Cs4K2CuSi2O8 (P42/mnm): theory against experiment

### Volume
| source | value | notes |
|---|---|---|
| r²SCAN+U | 19.68 Å³/atom | calculated |
| r2SCAN | 19.67 Å³/atom | calculated |
| measured | 19.41 Å³/atom | diffraction |